compound; case; theory; remark; calculated E_g [eV]; measured
B20 RuSi; -0.75% isotropic strain within the (001) plane; HSE06 hybrid DFT; doubtful: the step to a band edge, which was taken from another method's bands, may not hold here; 0.68; unstrained RuSi (P213): band gap 0.26 eV (electrical transport)